We ran r2SCAN+U on tetragonal CuNi<sub>3</sub>O<sub>4</sub> (No. 139) and found that its largest atomic moment is 1.66 μB, its magnetisation is 0.00 T and its lead of parallel spins over the best other order is -92 meV per magnetic atom. We ran r2SCAN on rutile CrO<sub>2</sub> (No. 136) and found that its largest atomic moment is 1.83 μB, its magnetisation is 0.83 T, its size of the spin polarisation at Fermi level is 100 % and its lead of parallel spins over the best other order is 49 meV per magnetic atom. In experiments on it, the saturation magnetisation is 0.643 T. We ran r2SCAN on monoclinic U<sub>2</sub>Mo<sub>2</sub>C<sub>3</sub> (No. 12) and found that its largest atomic moment is 1.36 μB, its magnetisation is 0.00 T, its size of the spin polarisation at Fermi level is 0.00 % and its lead of parallel spins over the best other order is -21 meV per magnetic atom. We ran r2SCAN on columbite-type MnV<sub>2</sub>O<sub>6</sub> and found that its largest atomic moment is 3.83 μB, its magnetisation is 0.64 T and its lead of parallel spins over the best other order is 2 meV per magnetic atom. When CaBiFeTiO6 (R3) is calculated with r2SCAN+U, the largest atomic moment is 3.93 μB, the magnetisation is 0.00 T and the lead of parallel spins over the best other order is -12 meV per magnetic atom. When Fe2VSi (Fm-3m) is calculated with r2SCAN, the largest atomic moment is 1.45 μB, the magnetisation is 0.00 T and the size of the spin polarisation at Fermi level is 0.00 %. When tetragonal FeZnGaGe (No. 102) is calculated with r2SCAN, the largest atomic moment is 0.83 μB, the magnetisation is 0.00 T and the lead of parallel spins over the best other order is -7 meV per magnetic atom. When gillespite (BaFeSi<sub>4</sub>O<sub>10</sub>) is calculated with r2SCAN+U (remark: the magnetic order is undecided), the largest atomic moment is 3.45 μB, the magnetisation is 0.20 T and the lead of parallel spins over the best other order is 0.0 meV per magnetic atom. We ran r2SCAN on hexagonal Cr<sub>3</sub>GeB<sub>4</sub> (No. 187) and found that its largest atomic moment is 1.83 μB, its magnetisation is 0.00 T and its size of the spin polarisation at Fermi level is 0.00 %. We ran r2SCAN on orthorhombic Eu<sub>3</sub>Ag<sub>2</sub>In<sub>9</sub> (No. 71) (remark: the magnetic order is undecided) and found that its largest atomic moment is 6.94 μB, its magnetisation is 0.00 T, its size of the spin polarisation at Fermi level is 0.00 % and its lead of parallel spins over the best other order is -3 meV per magnetic atom. When orthorhombic CeMnO<sub>3</sub> (No. 62) is calculated with r2SCAN, the largest atomic moment is 3.48 μB, the magnetisation is 0.96 T, the size of the spin polarisation at Fermi level is 100 % and the lead of parallel spins over the best other order is 4 meV per magnetic atom. We ran r2SCAN on MnCoAs (F-43m) and found that its largest atomic moment is 3.45 μB, its magnetisation is 0.82 T, its size of the spin polarisation at Fermi level is 98 % and its lead of parallel spins over the best other order is 106 meV per magnetic atom. When tetragonal IrOs<sub>2</sub>O<sub>6</sub> (No. 136) is calculated with r2SCAN, the largest atomic moment is 0.30 μB, the magnetisation is 0.00 T, the size of the spin polarisation at Fermi level is 0.00 % and the lead of parallel spins over the best other order is -6 meV per magnetic atom. We ran r2SCAN+rVV10 on zircon-type TbCrO<sub>4</sub> (remark: 4f moments left out) and found that its largest atomic moment is 0.81 μB, its magnetisation is 0.15 T and its lead of parallel spins over the best other order is 17 meV per magnetic atom. Measurements on TbCrO4 (I41/a) find an ordered moment of 8.97 μB (for Tb, at 2 K, by neutron diffraction, on a powder). When triclinic Ca<sub>6</sub>Pd<sub>3</sub>RhO<sub>12</sub> (No. 2) is calculated with r2SCAN (remark: the magnetic order is undecided), the largest atomic moment is 0.47 μB, the magnetisation is 0.04 T and the lead of parallel spins over the best other order is 0.0 meV per magnetic atom. We ran r2SCAN on trigonal PdAl<sub>3</sub>O<sub>6</sub>H<sub>2</sub> (No. 164) (remark: the magnetic order is undecided) and found that its largest atomic moment is 0.09 μB, its magnetisation is 0.01 T, its size of the spin polarisation at Fermi level is 7 % and its lead of parallel spins over the best other order is 0.0 meV per magnetic atom.